In experiments on SnO2 (P42/mnm), the band gap is 3.6 eV (n-type). Calculations on the (100) surface plane of tetragonal rutile SnO2 (film thickness 11.9 Å) with PBE+D3(BJ) yield a computed VBM–CBM gap of 1.35 eV.
When bulk Ga1 In1 S3 (P61) is measured, the band gap is 2.73 eV (imaging spectroscopic ellipsometry). With HSE06@PBE, we obtain for the (001) surface plane of Ga1 In1 S3 in C2/m, No. 12 (film thickness 7.0 Å) (remark: doubtful: a label or description may not fit the structure that was computed) a computed VBM–CBM gap of 2.57 eV.
Calculations on Ge1 Si7 in C2/m, No. 12 with HSE06@PBE yield a computed VBM–CBM gap of 1.13 eV.
Experiment gives bulk PbF2 (cubic, Fm-3m) a band gap of 5.0 eV. Calculations on the (010) surface plane of α-PbF2 (film thickness 7.7 Å) with PBE0@PBE yield a computed VBM–CBM gap of 6.44 eV.
With DFT (PBEsol), we obtain for the (11-20) surface plane of Cd1 Mg1 Te2 in P3m1, No. 156 (film thickness 4.6 Å) a computed VBM–CBM gap of 2.61 eV.
Experimentally, bulk In2O3 (corundum type, R-3c) has a band gap of 3.0 eV (approximate). With HSE06@PBE, we obtain for the (0001) surface plane of rhombohedral In2O3 (film thickness 4.9 Å) a computed VBM–CBM gap of 2.69 eV.
With DFT (PBEsol), we obtain for Co1 Ni4 Pd1 Si12 in Cmmm, No. 65 a computed VBM–CBM gap of 0.00 eV.
In experiments on bulk C1 Si1 (3C), the band gap is 2.3 eV (indirect; same value listed for 0 K and room temperature). With DFT (PBE), we obtain for the (11-20) surface plane of C1 Si1 in P3m1, No. 156 (film thickness 7.7 Å) a computed VBM–CBM gap of 0.00 eV.
In the lab, Ge1 Mg1 N2 (Pna21) shows a band gap of 4.28 eV (film, optical transmittance). With HSE03, we obtain for Ge1 Mg1 N2 in R-3m, No. 166 a computed VBM–CBM gap of 3.47 eV.
Calculations on the (001) surface plane of C3 Nb2 Ta1 in I4/mmm, No. 139 (film thickness 6.7 Å) with SCAN yield a computed VBM–CBM gap of 0.00 eV.
In experiments on MnI2 (P-3m1), the band gap is 4.4 eV (film, 1 layer, scanning tunnelling microscopy and spectroscopy). Calculations on MnI2 in P-3m1 with DFT (LDA) (remark: not the ground state) yield a computed VBM–CBM gap of 0.69 eV.
With hybrid DFT (HSE06), we obtain for Mo3 Te3 Tl1 in P63/m, No. 176 a computed VBM–CBM gap of 0.00 eV.
With HSE06@PBE, we obtain for the (110) surface plane of Al1 F4 Li1 in P-43m, No. 215 (film thickness 5.9 Å) a computed VBM–CBM gap of 9.10 eV.
Calculations on C1 Ge3 Sn4 in P-43m, No. 215 with DFT (PBE) yield a computed VBM–CBM gap of 0.00 eV.
With HSE06@PBE, we obtain for Ge1 O6 Si2 in C2, No. 5 a computed VBM–CBM gap of 6.79 eV.
With DFT (PBEsol), we obtain for a slab cut parallel to the (100) plane of Al2 O3 (t ≈ 12 Å, outermost Al atoms replaced with Ga) a computed VBM–CBM gap of 3.68 eV.
With DFT (PBE), we obtain for the (100) surface plane of Ga1 Pb2 Sn2 in P2/c, No. 13 (film thickness 18.3 Å) a computed VBM–CBM gap of 0.00 eV.
With DFT (PBEsol), we obtain for the (010) surface plane of As1 Ga2 In3 P4 in Imm2, No. 44 (film thickness 8.1 Å) a computed VBM–CBM gap of 0.93 eV.
Measurements on bulk Sb2Te3 (rhombohedral, R-3m) find a band gap of 0.3 eV. Calculations on a sheet of Sb2Te3 in R-3m (3 layers) with DFT (r2SCAN) yield a computed VBM–CBM gap of 0.31 eV.
Calculations on the (010) surface plane of Pb3 Se2 Te1 in C2/m, No. 12 (film thickness 13.4 Å) with DFT (r2SCAN) yield a computed VBM–CBM gap of 0.98 eV.
With optB88-vdW, we obtain for Hf2 Mo1 S5 Se3 W1 in Pm, No. 6 a computed VBM–CBM gap of 0.00 eV.
With DFT (PBE), we obtain for the (100) surface plane of Cd4 Mg1 Te5 in Imm2, No. 44 (film thickness 7.0 Å) a computed VBM–CBM gap of 1.63 eV.
With HSE06@PBE, we obtain for the (11-20) surface plane of Al1 Ga2 P3 in P3m1, No. 156 (film thickness 3.8 Å) a computed VBM–CBM gap of 2.72 eV.
With optB86b-vdW, we obtain for the (100) surface of B3Sb2As in Imm2 (7.2 Å film) a computed VBM–CBM gap of 0.35 eV.
With DFT (PBE), we obtain for Bi2 Sb2 Se1 Te5 in Cm, No. 8 a computed VBM–CBM gap of 0.15 eV.
Experimentally, bulk Si3N4 (amorphous) has a band gap of 5.0 eV (approximate value). Calculations on the (0001) surface plane of beta-Si3N4 (film thickness 4.4 Å) with DFT (PBE) yield a computed VBM–CBM gap of 1.20 eV.
Calculations on the (100) surface of SrLaCuO4 in I4mm (5.7 Å film) with DFT (LDA) yield a computed VBM–CBM gap of 0.00 eV.
With DFT (PBEsol), we obtain for the (10-11) surface of MgAl2 in P-3m1 (7.6 Å film) a computed VBM–CBM gap of 0.00 eV.
Calculations on Fe1 Mn1 Ni6 in Fm-3m, No. 225 with DFT (PBEsol) yield a computed VBM–CBM gap of 0.00 eV.
Calculations on the (010) surface plane of C1 N1 Ti2 in C2/m, No. 12 (film thickness 7.5 Å) with DFT (PBEsol) yield a computed VBM–CBM gap of 0.00 eV.
In the lab, InP (P63mc) shows a band gap of 1.42 eV (nanostructure, 300 K, photoluminescence). Calculations on the (11-20) surface of wurtzite InP in P63mc (6.3 Å film) with DFT (PBE) yield a computed VBM–CBM gap of 1.31 eV.
Calculations on the (11-20) surface plane of Al1 As1 Ga1 N1 in P3m1, No. 156 (film thickness 5.3 Å) with DFT (LDA) yield a computed VBM–CBM gap of 0.43 eV.